Crystal	Space group	Case	Method	Remark	Result	measured
K2NiF4-type Rb2MgF4	I4/mmm	-	HSE06	-	calculated Eg 8.63 eV	-
Ba5Ta4O15	P-3m1	+2% biaxial strain in the (0001) plane	PBEsol	-	energy relative to the unstrained structure 9.295 meV atom⁻¹; mean in-plane stress σ∥ (positive = tensile) 5.152 GPa	-
orthorhombic Ag3PS4 (silver orthothiophosphate)	Pmn21	-	r2SCAN+D3(BJ)	-	formation energy -0.32 eV/atom	-
Sc3Pd2Ag	P4/mmm	-	r2SCAN+rVV10	-	DOS near EF (about ±0.2 eV) 0.655 states/eV per atom	-
rhombohedral Ge2InSbSe5	R3m	-	rVV10	-	average volume per atom 26.5 Å3/atom	-
trigonal As3B3BiGa	P3m1	-	r2SCAN	doubtful: the gap is so narrow that the bands may be crossed or inverted	calculated Eg 0.09 eV	-
orthorhombic Cr5Cu	Cmmm	-	HSE06	-	DOS near EF (about ±0.2 eV) 0.629 states/eV per atom	-
FeMg2	Cmcm	-	r2SCAN	-	DOS near EF (about ±0.2 eV) 0.474 states/eV per atom; spin polarisation near the Fermi level -31.45 %; maximum local spin moment 2.884 μ_B	-
tetragonal InLa2NSr	P4/mmm	-	rSCAN	-	DOS near EF (about ±0.4 eV) 0.523 states/eV per atom	-
tetragonal KLiSe	P4/nmm	-	rSCAN	-	formation energy -1.39 eV/atom	-
tetragonal Cd4SSe2Te	P-4m2	-	PBEsol	-	single-crystal elastic constant C13 45.19 GPa; single-crystal elastic constant C33 60.72 GPa; single-crystal elastic constant C44 20.86 GPa; Poisson's ratio (Hill) 0.366; longitudinal sound velocity vl (polycrystalline) 3.589 km/s; polycrystalline transverse sound velocity 1.650 km/s	-
hexagonal HfS4V	P-6m2	-	rVV10	-	single-crystal elastic constant C13 11.97 GPa; single-crystal elastic constant C33 42.04 GPa; single-crystal elastic constant C44 5.59 GPa; maximum local spin moment 0.914 μ_B; Poisson's ratio (Hill) 0.301	-
cubic barium zirconium oxide	Pm-3m	uniaxial strain ∥ [001]: -2%	PBEsol	without LO-TO splitting	highest Γ-point phonon frequency 568 cm⁻¹	unstrained BaZrO3 (cubic perovskite, Pm-3m): highest zone-centre phonon = 520 cm⁻¹ (ceramic, IR spectroscopy)
TaHfMo4	P-3m1	on the lattice of TaNbMo4	LDA	-	DOS near EF (about ±0.2 eV) 0.693 states/eV per atom	-
monoclinic LiLu2O6Ru	P21/c	uniaxial strain ∥ [010]: -2.4%	PET-OMat-S (machine-learned potential)	without LO-TO splitting	highest Γ-point phonon frequency 665 cm⁻¹	-
tetragonal Ga2MgSrZn	I-4m2	biaxial ε∥ = +0.75%, (110) plane	PBEsol	-	average volume per atom 21.6 Å3/atom	-